CsPrCdTe3 (Cmcm): calculated and measured properties

Volume: lab: 38.59 Å³/atom (293 K, diffraction) | calculated: GGA-PBEsol 37.61 Å³/atom; HSE 40.65 Å³/atom; r²SCAN 40.3 Å³/atom; r2SCAN+rVV10 38.72 Å³/atom; HSE06+D3 36.51 Å³/atom; GGA-PBE 41.18 Å³/atom; MACE-MPA-0 (machine-learned potential) 40.92 Å³/atom
Density: lab: 5.515 g/cm³ (orthorhombic, calculated from X-ray cell) | calculated: HSE06+D3 5.83 g/cm³; HSE 5.24 g/cm³; GGA-PBE 5.17 g/cm³; r²SCAN 5.28 g/cm³; GGA-PBEsol 5.659 g/cm³; r2SCAN+rVV10 5.5 g/cm³